Computed values

* orthorhombic O4SiZr (Cmmm, no. 65): BLYP (remark: without LO-TO splitting) top zone-centre optical mode 797 cm^-1 [measured: O4SiZr (zircon, tetragonal, I41/amd): highest zone-centre phonon 1008 cm⁻¹ (Raman spectroscopy)]
* MgCoGeO4 (Imma): GGA-PBEsol (remark: doubtful) harmonic average of the effective mass of holes over crystal directions 3.586 m0
* Cs2Tl2Br3Cl3 (Fmm2), -0.8% uniaxial strain along [010]: r²SCAN length of lattice vector a 11.20 angstrom, cell length b 11.58 angstrom, lattice constant c 11.46 angstrom, ρ 4.561 g/cc, mean NN distance 2.961 angstrom, shortest Cl nearest-neighbour distance 2.625 angstrom
* hexagonal GePt2 (P63/mmc, no. 194): GGA-PBEsol cell volume per atom 15.3 Å^3/atom
* SnGeSi14 (P-42m): PET-OMat-S (machine-learned potential) cell volume per atom 21.4 Å^3/atom
* Na2NiO2 (I4/mmm): PET-OMat-S (machine-learned potential) (remark: not the ground state) cell volume per atom 14.5 Å^3/atom [measured: Na2NiO2 (Cmc21): volume 11.84 Å³/atom (diffraction)]
* WMoS3Se (P3m1), -3.6% uniaxial strain along [0001], other dimensions held: GFN1-xTB (tight binding) strain energy 7.492 meV atom⁻¹, uniaxial normal stress (compression negative) -4.198 GPa
* B2 AgSc: GGA-PBEsol Poisson's ratio (Voigt–Reuss–Hill average) 0.333, vL (polycrystal) 4.590 km s⁻¹, polycrystalline transverse sound velocity 2.296 km s⁻¹, Debye temperature from elastic wave velocities 285.6 K
* FeO4Rh, 2D form: GGA-PBE D(E) averaged from about 0.2 eV below to about 0.2 eV above EF 0.775 states/eV per atom, spin polarization P close to the Fermi level -17.35 %, maximum local spin moment 2.099 Bohr magnetons
* trigonal AlCuRu (P3m1, no. 156), under 9 GPa: LAK D(E) averaged from about 0.2 eV below to about 0.2 eV above EF 0.691 states/eV per atom, mean magnitude of the group velocity on the Fermi surface 3.123 10⁵ m/s
* K3As (Fm-3m), +2% biaxial strain in the (110) plane, other dimensions held: DFT-LDA strain energy 3.264 meV atom⁻¹, average in-plane stress (σxx + σyy)/2 (tensile > 0) 0.827 GPa
* cubic Au (Fm-3m, no. 225), under uniaxial strain of +1.6% in the [001] direction: EAM (force field) strain energy 0.765 meV atom⁻¹, uniaxial normal stress (compression negative) 1.007 GPa
* rhombohedral C3NTi4 (R-3m, no. 166), -1.5% isotropic strain within the (0001) plane: MACE-MPA-0 (machine-learned potential) cell volume per atom 9.8 Å^3/atom
* Co2NiPt2CuAl6 (Pmm2), +0.8% uniaxial strain along [001]: GGA-PBEsol cell volume per atom 12.8 Å^3/atom
* hexagonal GePt4Si (P-6m2, no. 187): PET-OMat-S (machine-learned potential) cell volume per atom 15.6 Å^3/atom
* Bi3Sb3Te4Se2 (P3m1): HSE (remark: doubtful: the step to a band edge, which was taken from another method's bands, may not hold here) theoretical energy band gap 0.41 eV
* monoclinic GeN4SiZn2 (P21, no. 4), +1.5% isotropic strain within the (100) plane: GGA-PBE theoretical energy band gap 2.33 eV
* hexagonal NZr (P63/mmc, no. 194), -0.8% isotropic strain within the (0001) plane: GGA-PBEsol (remark: without LO-TO splitting) top zone-centre optical mode 642 cm^-1
* tetragonal NbO6Sr2Zr (P4/mmm, no. 123), under 6 GPa: DFT-LDA D(E) averaged from about 0.2 eV below to about 0.2 eV above EF 0.197 states/eV per atom
* L10 NiZn (P4/mmm, no. 123), +1% isotropic strain within the (001) plane: GGA-PBE minimum optical phonon frequency ω_min at the Γ point (imaginary modes negative) 208.9 cm^-1
* tetragonal CHfNV (P4/mmm, no. 123), +1% isotropic strain within the (001) plane: GGA-PBE (remark: doubtful) magnetic moment per atom 0.08 μ_B/atom
* tetragonal C2CrTa (P4/mmm, no. 123): PET-OMat-S (machine-learned potential) bulk modulus 244 GPa
* MoMnZnAl9 (P-6m2): MACE-MPA-0 (machine-learned potential) enthalpy of formation -0.02 eV per atom
* monoclinic MoSi8W3 (C2/m, no. 12), -1.5% isotropic strain within the (010) plane: GGA-PBEsol theoretical energy band gap 0.00 eV
* Pb3CGe2 (I-4m2): PET-OMat-S (machine-learned potential) C44 27.68 GPa
* trigonal GaInN2 (P3m1, no. 156), under uniaxial strain of -1% in the [11-20] direction: GW (G₀W₀@PBE) theoretical direct band gap 0.843 eV [measured: In0.5Ga0.5N (alloy, wurtzite, P63mc): band gap 1.75 eV (film, 295 K, optical absorption)]
* hexagonal Cl2ITl3 (P-6m2, no. 187): GGA-PBE length of lattice vector a 4.595 angstrom, lattice constant c 12.40 angstrom, ρ 5.936 g/cc, mean NN distance 3.321 angstrom
* tetragonal I6PbSnTl2 (P4/mmm, no. 123), with the lattice vectors of Cs2PbSnI6: GGA-PBE theoretical direct band gap 0.850 eV
* thortveitite (O7Sc2Si2) (C2/m, no. 12), biaxially strained by +3% in the (001) plane, cell otherwise fixed: DFT-LDA harmonic average of the effective mass of holes over crystal directions 2.031 m0
* triclinic GeMg4N8Si2Sn (P1, no. 1), under uniaxial strain of +0.75% in the [100] direction: PET-OMAD-S (machine-learned potential) strain energy 0.402 meV atom⁻¹, uniaxial normal stress (compression negative) 1.516 GPa
* YSc2In3N6 (P3m1), +2% biaxial strain in the (0001) plane: GGA-PBEsol length of lattice vector a 3.361 angstrom, lattice constant c 15.62 angstrom, ρ 6.597 g/cc, mean NN distance 2.327 angstrom, shortest Sc nearest-neighbour distance 2.280 angstrom, distance from scandium to the furthest atom in its first coordination sphere 2.315 angstrom
* Cs2PdI6 (I4/mmm), +1% biaxial strain in the (001) plane: WC cell volume per atom 39.8 Å^3/atom